formula & symmetry & method & formation energy [eV per atom] & experiment \\
\hline
Ta2MgN3 & Immm & r²SCAN & -1.24 & - \\
Rh17CrV36C18 & P-6m2 & r²SCAN & -0.53 & - \\
La2PdCu5 & Cmcm & r²SCAN & -0.27 & - \\
InAlN2 & P3m1 & r2SCAN+rVV10 & -0.79 & - \\
V6Ta7 & R-3m & r²SCAN & -0.06 & - \\
Sr12LaLu23O48 & Cm & r²SCAN & -3.59 & - \\
ε-Ag3Sn & Pmmn & r2SCAN+rVV10 & 0.00 & formation enthalpy = -18.8 kJ/mol (extrapolated from measurements at 327 to 427 K, at 298 K, by electromotive force measurements) \\
ZnScGaO4 & Imma & HSE & -2.45 & - \\
SnHg8Mg7O16 & C2/m & r2SCANh & -1.58 & - \\
BiSbO4 & P21/c & r²SCAN & -1.48 & - \\
Zr3MoN6 & Cmc21 & r²SCAN & -1.38 & - \\
MgAs2O6 & P-31m & r2SCAN+rVV10 & -1.84 & - \\